Formula & Symmetry & Case & Theory & Volume [Å³ per atom] & measured \\
\hline
B2 IrAl & Pm-3m & at 1.5 GPa & DFT (PBEsol) & 13.3 & - \\
ScYN2 & P4/mmm & -3% strain applied along the [100] axis & DFT (PBEsol) & 12.6 & - \\
Pt4Ni4GeSi7 & Pm & -2.4% biaxial strain in the (001) plane & DFT (PBEsol) & 13.2 & - \\
CsCNS & Pnma & -1% isotropic strain within the (001) plane & DFT (PBEsol) & 25.2 & unstrained CsCNS (Pnma): volume = 26.31 Å³/atom (diffraction) \\
LiC & P-6m2 & - & PET-OMat-S (machine-learned potential) & 8.3 & LiC (Immm): volume = 11.99 Å³/atom (diffraction) \\
Ga2Au2SeTe3 & Pmm2 & at a pressure of 4.5 GPa & DFT (r2SCAN) & 22.1 & - \\
W3MoS3Se5 & P3m1 & - & PBE+D3(BJ) & 18.9 & - \\
InS & P-6m2 & - & r2SCAN+D3(BJ) & 26.4 & InS (Pnnm): volume = 23.29 Å³/atom (diffraction) \\